Relaxed structures from a DFT study of Ru on Ti's site in SrTiO3 (Pm-3m)

They can include metastable forms and reference structures, such as a clean host or a free molecule. Learned potentials proposed many of the starting structures, and made any amorphous part.

A periodic cell (O36RuSr12Ti11, charge +4), relaxed in DD-RSH-CAM with forces of up to 0.18 eV/Å left:
60
Lattice="3.9067 7.8133 3.9067 3.9067 3.9067 -7.8133 -3.9067 7.8133 -3.9067" pbc="T T T"
O 1.949 7.829 -9.762
O 0.013 9.791 -9.776
O 1.958 11.83 -9.758
Ti 1.98 9.675 -9.737
Ru 1.948 13.671 -9.738
O 1.945 13.665 -7.862
Sr 0.015 7.814 -7.794
Sr 3.834 7.864 -7.838
O 1.965 9.795 -7.833
Sr -0.043 11.662 -7.772
Ti -1.968 9.756 -6.018
O 1.984 3.912 -5.884
Ti 1.823 5.842 -5.877
O 4.028 5.861 -5.899
O 1.977 7.792 -5.864
O 3.931 9.732 -5.866
O -0.001 9.758 -5.882
O 5.845 11.705 -5.868
O 0.035 13.668 -5.914
O 3.881 13.683 -5.921
O 1.963 15.638 -5.865
O 0.002 5.854 -5.847
O -1.968 7.846 -5.763
Ti 1.923 9.778 -5.842
O 1.969 11.723 -5.826
Ti 1.972 13.693 -5.696
Sr 7.73 11.692 -3.95
Sr 0.013 3.907 -3.913
O 1.976 5.829 -3.912
O -1.957 5.869 -3.886
Sr 0.085 7.762 -3.943
Sr 3.842 7.872 -3.879
O 5.867 9.746 -3.92
O -1.961 9.77 -3.872
O 1.924 9.754 -3.891
Sr 3.892 11.715 -3.909
Sr 0.066 11.763 -3.948
O 1.951 13.716 -3.88
O 5.85 13.668 -3.924
O -0.005 5.874 -1.957
Ti 1.969 5.862 -1.97
O -0.126 9.755 -1.979
O 3.895 9.784 -1.958
Ti 5.929 9.754 -2.035
O 1.951 3.869 -1.879
O 1.949 7.81 -1.944
Ti 2.076 9.78 -1.943
O -1.938 11.604 -1.94
O 1.919 11.723 -1.945
O -0.005 13.665 -1.931
Ti 1.881 13.671 -1.858
O 1.98 5.84 0.013
Sr 0.045 7.751 0.034
Sr 3.894 7.82 -0.023
O 1.913 9.771 -0.016
O 5.86 9.767 -0.012
Sr 0.052 11.76 0.047
Ti 1.923 5.951 1.918
Ti 1.964 9.766 1.938
O 3.882 9.762 1.923
